DFT results

revPBE gives MnNiSb (F-43m) (on the lattice of MnPtSb) an average DOS within approximately ±0.2 eV of the Fermi level of 0.393 states/eV per atom, an average vF of 5.992 10⁵ m/s, a spin polarization P close to the Fermi level of 46.71 % and a highest spin magnetic moment among all atomic sites of 3.905 μ_B. As measured, unstrained MnNiSb (F-43m) has an ordered moment of 3.85 μB (for Mn, XMCD sum rules).
LDA gives orthorhombic Cd2SnZnO4 (cadmium tin zinc oxide) (Pmm2, orthorhombic) (-1.5% uniaxial deformation along [001]) a calculated band gap of 0.9 eV.
GGA-PBEsol predicts that orthorhombic Pb2ZrSnO6 (lead zirconium tin oxide) (Pmm2, orthorhombic) has a unit cell dimension a of 4.105 angstrom, a unit-cell edge length b of 8.166 angstrom, a c lattice constant of 4.189 angstrom, a D_calc of 8.518 g/cm³ and an average nearest-neighbor distance of 2.126 angstrom.
GGA-PBEsol predicts that PbSbS2Br (C2/m) has an aggregate shear-wave velocity VS of 1.662 km/s and a θD from the mean sound velocity of 182.7 K.
GGA-PBEsol gives orthorhombic Ti8CN3 (C222, orthorhombic) (at 8 gigapascals) a mean atomic volume of 12 A^3/atom.
HSE06 predicts that monoclinic MgNiO2 (magnesium nickel oxide) (C2/m, monoclinic) ((001) plane strained biaxially by -0.75%) has a calculated band gap of 3.8 eV.
WC predicts that cubic AuAg intermetallic (Pm-3m, cubic) has a ΔHf of 0.0 eV per atom. Measurements on Ag0.5Au0.5 (alloy, Fm-3m) find a formation enthalpy of -0.95 kcal/mol (solid solution).
GGA-PBEsol predicts that HfZr2SiN2 (Amm2) has a ΔHf of -1.1 eV per atom.